First-principles data

TiPdZn₂ in P4/mmm, biaxial ε∥ = +1.6%, (100) plane
functional: DFT-PBE
D(E) averaged from about 0.2 eV below to about 0.2 eV above EF: 0.826 states/eV per atom
mean Fermi velocity ⟨vF⟩: 3.492 10⁵ m/s

La₂O₃ in P6/mmm, biaxially strained by +2% in the (0001) plane, cell otherwise fixed
functional: DFT-PBEsol
average nearest-neighbor distance: 2.466 angstrom
shortest bond length from O to its first coordination sphere: 2.466 angstrom
maximum distance from O to its first-shell neighbors: 2.466 angstrom

AuInSn in F-43m
functional: DFT-PBEsol
remark: without LO-TO splitting
maximum zone-center phonon frequency (no LO-TO splitting): 115 1/cm

Ag₄GeCS₆ in Cm
functional: DFT (r2SCAN)
lowest zone-centre optic mode frequency (negative when imaginary): 15.91 1/cm

CdBi₂Se₄, 2D sheet
functional: DFT (r2SCAN)
calculated lowest direct band-gap energy E_dir: 1.563 eV

GaSb, +3% strain applied along the [111] axis
functional: DFT (r2SCAN)
remark: without LO-TO splitting
maximum zone-center phonon frequency (no LO-TO splitting): 222 1/cm
lab value: unstrained GaSb (zinc blende, F-43m): highest zone-centre phonon 225.6 cm⁻¹ (Raman scattering)

MgAg₂SiS₄ in I-4
functional: DFT-PBEsol
V/N: 21 Å³/atom

NiMg in Pm-3m
functional: DFT-PBE
calculated Eg: 0.0 eV

Cs₂Pt₃S₂Se₂ in Fmm2
functional: DFT-PBE
hole conductivity effective mass (directional harmonic mean): 1.426 mₑ

Sc6InN7 in Immm, -1.5% uniaxial strain along [010]
functional: DFT-PBE
maximum distance from In to its first-shell neighbors: 2.357 angstrom
mean transverse normal strain: 0.381 %

HfTiO4 in P-421m, -1.6% biaxial strain in the (110) plane
functional: DFT-PBE
a: 4.739 angstrom
lattice parameter c: 6.115 angstrom
density ρ: 7.024 g/cm³
average nearest-neighbor distance: 1.968 angstrom
shortest bond length from Ti to its first coordination sphere: 1.932 angstrom
maximum distance from Ti to its first-shell neighbors: 2.038 angstrom
lab value: unstrained HfTiO4 (Pbcn): density 7.21 g/cm³

SrMgF₄ in P4/mmm
functional: SCAN
calculated Eg: 6.2 eV

K₂Ni₄O₇ in P-31m
functional: PBE+U
maximum atom-resolved spin moment: 1.980 Bohr magnetons

Sn₃S₂Te in I4/mmm, with the lattice vectors of Pb₃S₂Te
functional: HSE03
remark: doubtful: the step to a band edge, which was taken from another method's bands, may not hold here
calculated Eg: 0.0 eV

PtSi in Pm-3m
functional: DFT-PBEsol
calculated Eg: 0.0 eV
lab value: PtSi (B31, Pnma): band gap 0 eV (a metal, no gap)

LaYO₃ in P3m1
functional: DFT (r2SCAN)
calculated Eg: 4.5 eV

Al₃As₂Sb in Imm2, biaxial ε∥ = +2%, (001) plane
functional: DFT-PBEsol
remark: without LO-TO splitting
maximum zone-center phonon frequency (no LO-TO splitting): 342 1/cm

TiTaO₄ in P-4m2, under an applied pressure of 4.5 GPa
functional: DFT-PBEsol
magnetization M: 0.1 μB per atom

LaTe₂ in P4/nmm
functional: r2SCAN+D3(BJ)
formation energy per atom: -1.6 eV/atom

Mg₂ZrGeO₆ in R3
functional: MACE-MPA-0 (machine-learned potential)
lowest zone-centre optic mode frequency (negative when imaginary): 165.2 1/cm

hexagonal-diamond Ge in P63/mmc
functional: revPBE
V/N: 25 Å³/atom
lab value: Ge (Fd-3m): volume 22.63 Å³/atom (diffraction)

MnPd in C2/m
functional: SCAN
magnetization M: 0.0 μB per atom

Li₂TaNbO₆ in Fm-3m
functional: revTPSS
formation energy per atom: -2.4 eV/atom

MoGeSi in I4mm, [001] axis strained by +1.5%, remaining dimensions unchanged
functional: DFT (LDA)
D(E) averaged from about 0.2 eV below to about 0.2 eV above EF: 0.150 states/eV per atom
mean Fermi velocity ⟨vF⟩: 4.413 10⁵ m/s